Q: What does DFT (r2SCAN) give for triclinic AgGaSi3H2Cl3 (P-1)?
A: The volume per atom is 21.1 A^3/atom.

Task: estimate the DFT (r2SCAN) result for trigonal CuNiTe2 (P3m1).
Answer: volume per atom 23.4 A^3/atom

Q: What does DFT (r2SCAN) give for cubic BaPdAl (P2_13)?
A: The volume per atom is 27.8 A^3/atom.

Task: estimate the DFT (PBEsol) result for TaVB2 (Cmcm).
Answer: volume per atom 10.0 A^3/atom

Q: What does DFT (r2SCAN) give for triclinic Ti4Pd20AgAu11In4 (P-1)?
A: The volume per atom is 16.1 A^3/atom.

Task: estimate the DFT (r2SCAN) result for trigonal Ra5Hf12N18 (P-31m).
Answer: volume per atom 14.9 A^3/atom

Task: estimate the DFT (r2SCAN) result for monoclinic Zr4N5 (C2/m) (nonmagnetic calculation).
Answer: volume per atom 14.2 A^3/atom

Q: What does DFT (r2SCAN) give for Ni4As3P2 (P-6m2)?
A: The volume per atom is 14.3 A^3/atom.

Experiment gives ZnMoTeO6 (P21212) a volume of 13.16 Å³/atom (293 K, diffraction).
Q: What does r2SCAN+D4 give for orthorhombic ZnMoTeO6 (P2_12_12)?
A: The volume per atom is 13.0 A^3/atom.

Task: estimate the r2SCAN+U result for monoclinic Sr6Ti5O14(O2)2 (P2_1/c).
Answer: volume per atom 12.2 A^3/atom

Q: What does DFT (r2SCAN) give for rhombohedral Ti7V2Sn2C8 (R-3m)?
A: The volume per atom is 11.7 A^3/atom.

Q: What does r2SCAN+rVV10 give for hexagonal Li3Sr4CuAs4 (P6_3/mmc)?
A: The volume per atom is 23.0 A^3/atom.

In experiments on TiB (Pnma), the volume is 10.67 Å³/atom (diffraction).
Task: estimate the DFT (r2SCAN) result for orthorhombic TiB (Cmmm).
Answer: volume per atom 11.2 A^3/atom

In experiments on ZnP2 (P43212), the volume is 19.82 Å³/atom (diffraction).
Task: estimate the r2SCAN+rVV10 result for ZnP2 (Pna21).
Answer: volume per atom 19.5 A^3/atom

Q: What does r2SCAN+rVV10 give for hexagonal Cs3Al2H3F6 (P6_3/mmc)?
A: The volume per atom is 18.0 A^3/atom.

Q: What does DFT (PBEsol) give for tetragonal Mo5OsGaSi (P4mm)?
A: The volume per atom is 14.6 A^3/atom.